DFT results

* tetragonal Rb5H4Cl in I4/mmm, no. 139, (001) surface, 9.3 Å film: PBE+D3(BJ) calculated direct gap E_g,dir 2.653 eV
* ferruccite (NaBF4), (001) surface, 13.7 Å film: HSE06@PBE calculated direct gap E_g,dir 10.34 eV
* layered hexagonal AlN, (11-20) surface, 9.9 Å film: HSE06 hybrid DFT calculated direct gap E_g,dir 3.084 eV; vs experimental value: AlN (F-43m): smallest direct gap = 5.93 eV (film, spectroscopic ellipsometry)
* tetragonal double perovskite Sr2GaSbO6, (100) surface, 11.0 Å film: DFT (PBEsol) calculated direct gap E_g,dir 1.083 eV
* monoclinic In4TeSeS2 in Pm, no. 6: HSE06@PBE calculated direct gap E_g,dir 1.067 eV
* orthorhombic ZnSb in Pbca, no. 61: DFT (PBE) (remark: doubtful: the gap is so narrow that the bands may be crossed or inverted) calculated direct gap E_g,dir 0.306 eV
* MgO in F-43m, (110) surface, 9.8 Å film: DFT (PBE) calculated direct gap E_g,dir 3.032 eV; vs experimental value: bulk MgO (Fm-3m): band gap = 7.7 eV (approximate)
* monoclinic WMoSSe3 in Cm, no. 8, 2D slab, 1 layer: HSE06@PBE calculated direct gap E_g,dir 2.034 eV
* orthorhombic ZnSiN2 in Pna21, (100) surface, 5.2 Å film: HSE06@PBE calculated direct gap E_g,dir 3.760 eV
* ferroelectric LiTaO3, (11-20) surface, 5.1 Å film: DFT (PBEsol) calculated direct gap E_g,dir 3.867 eV; vs experimental value: bulk LiTaO3 (R3c): smallest direct gap = 4.9 eV (298 K)
* orthorhombic In2GaP3 in Imm2, no. 44, (100) surface, 6.0 Å film: PW91 calculated direct gap E_g,dir 0.970 eV
* Pb4SSe3 in P4/mmm, (110) surface, 15.1 Å film: HSE06 hybrid DFT calculated direct gap E_g,dir 1.157 eV
* hafnon (HfSiO4): HSE06@PBE calculated direct gap E_g,dir 7.827 eV
* orthorhombic BaZnF4 in Cmc2_1, no. 36: B3LYP calculated direct gap E_g,dir 7.334 eV
* Mo2TeS3 in Cm, sheet, 1 layer: PBE0@PBE calculated direct gap E_g,dir 2.674 eV
* cubic ZrSiO4 in F-43m, no. 216: DFT (PBEsol) calculated direct gap E_g,dir 5.014 eV
* In2AlP3 in Imm2, (010) surface, 18.2 Å film: HSE06@PBE calculated direct gap E_g,dir 2.236 eV
* monoclinic ZrSnS2Se2 in Pm, no. 6, 2D slab, 1 layer: HSE06 hybrid DFT calculated direct gap E_g,dir 1.188 eV
* monoclinic As2Te3 in C2/m, no. 12, 2D slab, 2 layers: HSE06@PBE calculated direct gap E_g,dir 0.973 eV; vs experimental value: bulk As2Te3 (monoclinic, C2/m): band gap = 1.0 eV (0 K)
* hexagonal GaTe, 2D slab, 2 layers: r2SCAN+D3(BJ) calculated direct gap E_g,dir 1.765 eV; vs experimental value: GaTe (P63/mmc): smallest direct gap = 1.45 eV (film, optical transmission)
* trigonal MoSSe in P3m1, no. 156, 2D slab, 2 layers: r2SCAN+D3(BJ) calculated direct gap E_g,dir 1.649 eV
* tetragonal ordered Ga0.2Al0.8As in I-4, no. 82, (100) surface, 4.5 Å film: DFT (PBEsol) (remark: doubtful: the gap is so narrow that the bands may be crossed or inverted) calculated direct gap E_g,dir 0.325 eV
* α-GeSe in Pnma: GLLB-SC calculated direct gap E_g,dir 1.489 eV; vs experimental value: smallest direct gap = 1.15 eV (single crystal, room-temperature absorption)
* orthorhombic ordered Cd0.5Zn0.5O in Pmc2_1, no. 26, (010) surface, 12.1 Å film: HSE06@PBE calculated direct gap E_g,dir 1.647 eV
* monoclinic InGaAl2Sb4 in Cm, no. 8, (010) surface, 8.8 Å film: LAK calculated direct gap E_g,dir 1.375 eV
* cubic Cs2SeBr6 in Fm-3m, no. 225: DFT (PBEsol) calculated direct gap E_g,dir 2.046 eV
* orthorhombic BAlN2 in Pmn2_1, no. 31: DFT (PBE) calculated direct gap E_g,dir 4.542 eV
* rhombohedral ordered Sn0.25Si0.75 in R3m, no. 160, (11-20) surface, 8.1 Å film, hydrogen-capped: HSE06@PBE calculated direct gap E_g,dir 1.757 eV
* Tl4V2O7 in P-3m1, (10-10) surface, 15.8 Å film: HSE03 calculated direct gap E_g,dir 3.361 eV
* B1 NaCl, (110) surface, 15.8 Å film: DFT (PBE) calculated direct gap E_g,dir 4.404 eV; vs experimental value: bulk NaCl (Fm-3m): band gap = 8.97 eV
* InI, (010) surface slab, about 12 Å thick, with K for the outermost In: DFT (PBEsol) calculated direct gap E_g,dir 1.326 eV
* tetragonal KLiZnS2 in I-4m2, no. 119, (100) surface, 3.9 Å film: PBE0@PBE calculated direct gap E_g,dir 4.417 eV